LiMgP7 (P213) was studied in r²SCANh, where its volume equals 21.3 Å³ per atom.
Within PBE, strontium bismuth uranium telluride (Sr2BiUTe2) (C2/m, monoclinic) is found to have a volume of 36.2 Å³ per atom.
RhAsSe (Pca21, orthorhombic) was studied in r²SCAN, where its volume equals 17.7 Å³ per atom.
Within r²SCAN+U, LiCuVO4 (lithium copper vanadate) (Imma, orthorhombic) is found to have a volume of 10.1 Å³ per atom. When LiCuVO4 (Imma) is measured, the volume is 10.29 Å³/atom (diffraction).
beryllium technetium nitride (Be2TcN3) (P63/mmc, hexagonal) was studied in r²SCAN, where its volume equals 8.2 Å³ per atom.
ZrBr (zirconium monobromide) (Pnma, orthorhombic) was studied in PBE, where its volume equals 22.7 Å³ per atom. Measurements on ZrBr (R-3m) find a volume of 24.86 Å³/atom (diffraction).
lithium cobalt fluoride (Li2CoF4) (Cmmm, orthorhombic) was studied in r²SCAN+rVV10, where its volume equals 10.2 Å³ per atom.
Within r²SCAN+rVV10, Zr3Te4S (R-3m) is found to have a volume of 27.0 Å³ per atom.
Within HSE06, Al(SO4)F (C2/c) is found to have a volume of 11.0 Å³ per atom.
NaTa2S4 (P-3m1) was studied in r²SCAN+rVV10, where its volume equals 18.3 Å³ per atom.
Within r²SCAN+U, ZnNi2(BO3)2 (Pnnm) is found to have a volume of 9.2 Å³ per atom.
Within r²SCAN+U, sodium bismuth vanadium oxide (NaBiV2O6) (I4mm, tetragonal) is found to have a volume of 12.8 Å³ per atom.